We ran r²SCAN on defect chalcopyrite CdAl2Te4 (#82) and found that its volume is 33 Å³/atom.
We ran r²SCAN on the CuAu-ordered Ga2AsP (112) surface and found that its ionization energy is 5.3 eV.
When Mn5Ge3 (P63/mcm) is calculated with r²SCAN, the shear modulus is 61 GPa and the Young's modulus is 153 GPa.
We ran r²SCAN on ZnIn2SeS3 (#1) (temperature: 300) and found that its lattice thermal conductivity along c at 300 K by the Boltzmann equation in r2SCAN is 7.17 W/(m K).
When Ni5VO4(BO3)2 (#26) is calculated with r2SCAN+U (remark: the magnetic order is undecided), the largest atomic moment is 1.67 μB, the magnetisation is 0.00 T, the size of the spin polarisation at Fermi level is 0.00 % and the lead of parallel spins over the best other order is -5 meV per magnetic atom.
When Cs6ScS4 (#186) is calculated with r2SCAN+rVV10, the largest atomic moment is 0.05 μB, the magnetisation is 0.00 T and the size of the spin polarisation at Fermi level is 0.00 %.
We ran r²SCAN on the NbCuSi2 (112) surface (#129) and found that its work function is 4.7 eV.
When Y3TaO7 (#20) is calculated with HSE, the theoretical least direct gap is 5.43 eV and the theoretical band gap with spin-orbit coupling is 5.12 eV.
We ran r²SCAN on RbSc(SeO3)2 (#148) and found that its net moment is 0.0 μB/atom.
We ran r²SCAN on the Sc2InC MAX phase (10-10) surface and found that its work function is 3.4 eV.
We ran r2SCAN+rVV10 on AuPb2Sn (#121) and found that its net moment is 0.0 μB/atom.
When TaZnAl (#63) is calculated with r²SCAN, the density is 10.14 g/cm³, the energy above competing phases is -50 meV/atom, the cohesive energy is 4.68 eV/atom and the states at Fermi level is 0.18 per eV per atom.
We ran r²SCAN on the Tm3Au3Sb4 (110) surface (#220) (remark: may be polar) and found that its surface energy is 1.0 J/m2.
We ran r2SCAN+rVV10 on AgGa3As2Se2 (#115) and found that its lattice thermal conductivity along a at 300 K by the Boltzmann equation in r2SCAN is 3.01 W/(m K), its lattice thermal conductivity along b at 300 K by the Boltzmann equation in r2SCAN is 3.01 W/(m K), its lattice thermal conductivity along c at 300 K by the Boltzmann equation in r2SCAN is 0.85 W/(m K), its free path beyond which half of the heat is carried at 300 K by the Boltzmann equation in r2SCAN is 11.9 nm, its mean lattice thermal conductivity with one isotope of each element at 300 K by the Boltzmann equation in r2SCAN is 2.31 W/(m K) and its share of the heat-carrying phonons' scattering that is by four-phonon collisions at 300 K by the Boltzmann equation in r2SCAN is 21.9 %.
We ran r2SCAN+rVV10 on MnFeGa2 (P4/mmm) and found that its net moment is 0.0 μB/atom.
When Ni6AlSi (#123) is calculated with r²SCAN, the ratio of the second-greatest to the greatest of the three principal plasma energies is 1, the share of sunlight that a flat surface absorbs is 33 %, the transmittance of daylight through a film 10 nm thick is 18 %, the plasmonic quality −ε1/ε2 at 633 nm is 0.46, the reflectance at 633 nm is 68 % and the contrast of the reflectance between polarisations at 633 nm is 0 points.
We ran r²SCAN on the Ti4Al3 (11-20) surface (#191) and found that its work function is 4.4 eV.
We ran AMSET without the carriers' screening of phonons (r2SCAN's bands fitted to HSE06's, with spin-orbit coupling) on ZnSeO3·H2O (#14) and found that its share of polar phonons in the pure crystal's scattering of holes at 600 K is 96 %, its ratio of the best axis's peak power factor with holes at 600 K by AMSET to the worst axis's at that doping is 1.2, its peak power factor with holes at 600 K by AMSET along the best axis is 2.3 μW/(cm K²), its conductivity with 10¹⁹ holes per cm³ at 600 K by AMSET is 1 S/cm and its mobility with 10¹⁹ holes per cm³ at 600 K by AMSET is 0.0 cm²/(V s).
We ran PBEsol+DMFT at 600 K with no U on the anions, paramagnetic, at long wavelengths on Co2Mn3O8 (#31) and found that its long-wave refractive index by DMFT is 2.558.
When the (101) surface of Mn2ScO6 (P42/mnm) is calculated with r²SCAN, the surface energy is 0.3 J/m2.
We ran r²SCAN on the Cu3InTe4 (101) surface (#115) and found that its surface energy is 0.3 J/m2.
When CaI2 (#164) is calculated with strained cells' levels (r2SCAN, without spin-orbit coupling), the holes' deformation potential is 1.7 eV.
We ran AMSET without the carriers' screening of phonons (r2SCAN's bands fitted to HSE06's, with spin-orbit coupling) on stannite-type Cu2ZnSiTe4 and found that its Seebeck coefficient with 10¹⁹ electrons per cm³ at 600 K by AMSET is -283 μV/K and its rate at which polar phonons scatter electrons in the pure crystal at 600 K is 26.4 per ps.
When LiCu2O2 (#62) is calculated with r²SCAN, the largest atomic moment is 0.61 μB, the magnetisation is 0.00 T and the lead of parallel spins over the best other order is -6 meV per magnetic atom. In experiments on it, the ordered moment is 0.85 μB (orthorhombic, for Cu, NMR and neutron diffraction).
When the MnVO4 (011) surface (#63) is calculated with r²SCAN, the surface energy is 0.4 J/m2.
We ran r²SCAN on the Hf5N2 (10-17) surface (#166) and found that its surface energy is 1.8 J/m2.
We ran HSE on Ac5Pd2O12 (#12) and found that its theoretical least direct gap is 0.25 eV.
We ran r2SCAN+rVV10 on YNiIn2 (Cmcm) and found that its volume is 20 Å³/atom. In experiments on it, the volume is 20.52 Å³/atom (diffraction).
We ran r²SCAN on Ni2ZnB (#12) and found that its volume is 10 Å³/atom.
When Sc3ZrO (R3m) is calculated with r²SCAN, the theoretical band gap is 0.0 eV.
We ran the Bethe-Salpeter equation for an X-ray absorption spectrum (on r2SCAN's bands) on La2Pd2O7 (#227) (remark: at one of O's 2 sites) and found that its cross-section at the first peak of the O K edge by the Bethe-Salpeter equation is 2.68 Mb.
We ran r2SCAN+rVV10 on the (101) surface of DyHCl2 (P21/m) (remark: perhaps lowered by a distortion) and found that its surface energy is 0.2 J/m2.